Computed values

With r²SCAN, we obtain for Li2Ni2TiO5 [No. 12] a volume of 8.7 Å³ per atom.

With r2SCAN+rVV10, we obtain for RaZnCl4 [No. 88] a volume of 28.9 Å³ per atom.

With r2SCAN+rVV10, we obtain for CdZrO3 [R3c] a volume of 12.9 Å³ per atom.

Calculations on Tl2TiS3 [P21/m] with r²SCAN yield a volume of 24.0 Å³ per atom.

Calculations on ZrSiAs [No. 129] with r²SCAN yield a volume of 18.2 Å³ per atom.

Calculations on TeCl3F3 [No. 160] with r2SCAN+D4 yield a volume of 24.6 Å³ per atom.

With r2SCAN+rVV10, we obtain for SrZnSb2 [No. 62] a volume of 27.6 Å³ per atom. Experimentally, it has a volume of 28.08 Å³/atom (diffraction).

With r2SCAN+rVV10, we obtain for 8H hexagonal perovskite LiBa4Nb3O12 a volume of 13.8 Å³ per atom. In the lab, it shows a volume of 13.91 Å³/atom (diffraction).

Calculations on SrSn2 [No. 166] with r²SCAN yield a volume of 34.6 Å³ per atom.

Calculations on full-Heusler Co2FeAl with r²SCAN yield a volume of 11.3 Å³ per atom.

With r²SCAN, we obtain for Ba6AuInN2 [No. 187] a volume of 34.4 Å³ per atom.

Calculations on Cs2Te2Br [No. 139] with GGA-PBEsol yield a volume of 40.0 Å³ per atom.